Calculated properties

Calculations on Ag<sub>11</sub>CuSn<sub>4</sub> (Fmm2) with GGA-PBE yield a volume of 19 Å³ per atom.
With GGA-PBEsol, we obtain for CdSnSbBi (R3m) ((0001) biaxial strain, ε = +1.5%) a volume of 36 Å³ per atom.
Calculations on hexagonal-diamond germanium (P6<sub>3</sub>/mmc) with LAK yield a volume of 24 Å³ per atom. In experiments on Ge (Fd-3m), the volume is 22.64 Å³/atom (298 K, diffraction).
With GGA-PBEsol, we obtain for CaCoNiBi<sub>2</sub> (I-4m2) a volume of 22 Å³ per atom.
Calculations on cesium strontium bromide (P1) (P = 4 GPa) with PET-OMat-S (machine-learned potential) yield a volume of 37 Å³ per atom.
Calculations on ZrSiC<sub>2</sub> (P3m1) (P = 6 GPa) with GGA-PBEsol yield a volume of 13 Å³ per atom.
With MACE-MPA-0 (machine-learned potential), we obtain for antiperovskite La3InN (Pm-3m) (-3% biaxial strain in the (001) plane) a volume of 26 Å³ per atom. Measurements on unstrained La3InN (Pm-3m) find a volume of 26.96 Å³/atom (diffraction).
Calculations on delta-tungsten carbide ((0001) biaxial strain, ε = +3%) with GGA-PBEsol yield a volume of 11 Å³ per atom. Experiment gives unstrained WC (P-6m2) a volume of 10.32 Å³/atom (diffraction).
With PBEsol+D3, we obtain for In<sub>2</sub>Al<sub>3</sub>P<sub>2</sub>As<sub>3</sub> (R3m) a volume of 24 Å³ per atom.
With RPBE, we obtain for rock-salt NaF (Fm-3m) a volume of 14 Å³ per atom. In experiments on it, the volume is 12.44 Å³/atom (303 K, diffraction).
With GGA-PBEsol, we obtain for GaB<sub>5</sub>N<sub>3</sub>As<sub>3</sub> (Cm) a volume of 11 Å³ per atom.
Calculations on alpha-quartz silica with rigid-ion Morse (force field) yield a volume of 13 Å³ per atom. As measured, SiO2 (P3221) has a volume of 12.56 Å³/atom (298 K, diffraction).
Calculations on Ge<sub>2</sub>Y<sub>2</sub>Te<sub>5</sub> (P-3m1) (-0.5% uniaxial deformation along [1-100]) with rev-vdW-DF2 yield a volume of 31 Å³ per atom.
Calculations on skutterudite EuOs<sub>4</sub>Sb<sub>12</sub> (+2% uniaxial deformation along [111]) with GGA-PBE yield a volume of 25 Å³ per atom.
Calculations on sulfur dioxide (P4<sub>1</sub>2<sub>1</sub>2) with r²SCAN+D3(BJ) yield a volume of 19 Å³ per atom. In experiments on SO2 (Aea2), the volume is 18.45 Å³/atom (143 K, diffraction).
Calculations on CdHg3S4 (P3m1) with PET-OMat-S (machine-learned potential) yield a volume of 27 Å³ per atom.
With GGA-PBE, we obtain for Fe<sub>2</sub>PtPd (P4/mmm) (FM) a volume of 14 Å³ per atom.
Calculations on TlGaSeTe (P6<sub>3</sub>mc) with r²SCAN+D3(BJ) yield a volume of 30 Å³ per atom.
With CHGNet 0.3.0 (machine-learned potential), we obtain for zirconium germanate (Pmn2<sub>1</sub>) a volume of 11 Å³ per atom. In experiments on ZrGeO4 (I41/a), the volume is 10.41 Å³/atom (diffraction).
With GGA-PBEsol, we obtain for MnFe<sub>2</sub>Pd<sub>2</sub>Ni<sub>7</sub> (P4mm) a volume of 11 Å³ per atom.
With GFN1-xTB (tight binding), we obtain for Cu<sub>5</sub>FBr<sub>4</sub> (I4/mmm) a volume of 20 Å³ per atom.
With GGA-PBE, we obtain for K<sub>5</sub>Sr<sub>2</sub>P<sub>3</sub> (Fmmm) a volume of 34 Å³ per atom.
With PBE+U, we obtain for NaAgNiO2 (Cmc21) a volume of 12 Å³ per atom.
With rSCAN, we obtain for gallium antimonide a volume of 29 Å³ per atom.
Calculations on YCl (P63mc) with r²SCAN+rVV10 yield a volume of 26 Å³ per atom.
Calculations on BaPbZr<sub>2</sub>O<sub>6</sub> (I4mm) ((001) biaxial strain, ε = +1.6%) with PET-OMAD-S (machine-learned potential) yield a volume of 15 Å³ per atom.
Calculations on SnPt<sub>2</sub>Te<sub>6</sub> (P-3m1) (-2.4% uniaxial deformation along [0001]) with PBE+D3(BJ) yield a volume of 26 Å³ per atom.
With GGA-PBE, we obtain for KCo2Hg9 (P6/mmm) a volume of 25 Å³ per atom.
With GGA-PBEsol, we obtain for Ga3Sc2Sb5 (Imm2) a volume of 31 Å³ per atom.
With SevenNet-0 (machine-learned potential), we obtain for Li<sub>3</sub>In (Fm-3m) (+3% uniaxial deformation along [110]) a volume of 19 Å³ per atom.
Calculations on LiF<sub>2</sub>H (R-3m) with revPBE+D3(BJ) yield a volume of 9 Å³ per atom.
Calculations on ordered Sn<sub>0.5</sub>Ge<sub>0.5</sub>Te<sub>2</sub> (P-3m1) with rev-vdW-DF2 yield a volume of 30 Å³ per atom.